Computed values

ordered GaSe<sub>0.5</sub>S<sub>0.5</sub> [Pmn2<sub>1</sub>] was studied in PBE (remark: doubtful), where its cell volume per atom equals 26 Å3/atom. Within PBE, Mn<sub>3</sub>Fe<sub>2</sub>Ni<sub>5</sub> [P4/mmm] (-0.75% biaxial strain in the (001) plane) is found to have a cell volume per atom of 12 Å3/atom. Within PBE, a sheet of Sb2SeTe2 (-1% biaxial strain in its plane) is found to have a computed band-gap energy of 0.8 eV. Within WC, LaYRu<sub>6</sub>Sn<sub>4</sub> [P6/mmm] is found to have a DOS near E<sub>F</sub> (about ±0.4 eV) of 1.083 states/eV per atom, a near-E<sub>F</sub> spin polarization of -7.60 % and a maximum local spin moment of 0.224 Bohr magnetons. Within rev-vdW-DF2, NiCoN<sub>2</sub>Cl<sub>2</sub> [Amm2] (remark: not the ground state) is found to have a ρ of 4.308 g/cm3, a mean nearest-neighbour distance of 1.938 Å, a lattice constant a of 3.487 Å, a b-axis length of 3.112 Å, a c-axis length of 15.38 Å and a ⟨d<sub>NN</sub>⟩ (Co site, 2-fold coordination) of 1.783 Å. Within r²SCAN, an atomically thin sheet of ordered Sc<sub>2</sub>Se<sub>1.5</sub>Te<sub>1.5</sub> is found to have a directional harmonic mean hole mass ⟨1/m<sub>h</sub>*⟩⁻¹ of 0.262 m_0. Within PBEsol, a sheet of WSeTe (+2% biaxial strain in its plane) (remark: doubtful) is found to have a valence band maximum below the vacuum level of 5.4 eV. Within PBEsol, InB<sub>2</sub>N<sub>3</sub> [Cmc2<sub>1</sub>] (remark: without LO-TO splitting) is found to have a highest Γ-point phonon frequency of 1035 cm^-1. ordered Ge<sub>0.25</sub>Si<sub>0.75</sub> [P3m1] was studied in LDA (remark: without LO-TO splitting), where its highest Γ-point phonon frequency equals 495 cm^-1. Experimentally, Ge0.25Si0.75 (diamond-type random alloy, Fd-3m) has a highest zone-centre phonon of 502 cm⁻¹ (film, 300 K, Raman scattering). Within LDA, an atomically thin sheet of CdTeMoO<sub>6</sub> (+0.5% biaxial strain in its plane) is found to have a strain energy per atom of 0.282 meV/atom and an average in-plane stress σ<sub>2D</sub> (+ tensile, − compressive) of 0.853 N/m. V<sub>2</sub>Nb<sub>3</sub>CN<sub>4</sub> [Immm] was studied in PBE, where its enthalpy of formation equals -1.1 eV atom⁻¹. Within rSCAN, BiPd [P63/mmc] is found to have a DOS near E<sub>F</sub> (about ±0.2 eV) of 0.434 states/eV per atom.